Computed values

At the DFT (PBEsol) level, Na3BO3 (space group P21/c) (remark: without LO-TO splitting) shows a top optical phonon of 1286 cm⁻¹.
According to DFT (r2SCAN), Th2O2NF (space group R-3m) has a density of 9.66 g/cm³, an energy above competing phases of 11 meV/atom and a cohesive energy of 7.53 eV/atom.
At the DFT (PBEsol) level, LiNbB4 (space group P6/mmm) shows a resistivity at 300 K of a square wire 8 nm wide of 31.5 μΩ cm.
According to DFT (r2SCAN), ScRh2Al (space group Fm-3m) has a density of 7.80 g/cm³, an energy above competing phases of -24 meV/atom, a cohesive energy of 5.79 eV/atom and a states at Fermi level of 0.12 per eV per atom.
According to PBEsol, fully quasi-harmonic, Nd2BiN (space group P4/nmm) has a mean linear thermal expansion at 300 K in the full quasi-harmonic approximation by PBEsol of 9.8 10⁻⁶/K.
At the DFT (r2SCAN) level, Nb3Au2 (space group I4/mmm) shows a density of 12.63 g/cm³, an energy above competing phases of -49 meV/atom, a cohesive energy of 5.42 eV/atom and a states at Fermi level of 0.68 per eV per atom.
At the DFT (PBEsol) level, Th2PtSi3 (space group Imm2) shows a product of λ and the phonons' mean square energy of 152 meV² and a logarithmic mean energy of the phonons that couple of 14.8 meV.
At the DFT (r2SCAN) level, Ac2PdTl4In4 (space group P4/mmm) shows a net moment of 0.00 μB per atom.
According to DFT (r2SCAN), the (110) surface of ZnTe (space group F-43m) has an ionization potential of 5.40 eV. As measured, it has an ionisation energy of 5.75 eV ((110) face).
According to DFT (r2SCAN), Ba2CaWO6 (space group I4/m) has a net moment of 0.00 μB per atom.
At the r²SCAN+rVV10 level, CsCl3 (space group I4/mcm) shows an energy of formation of -1.31 eV per atom.
According to DFT (r2SCAN), Ti2Si (space group I4/mcm) has an energy of formation of -0.71 eV per atom.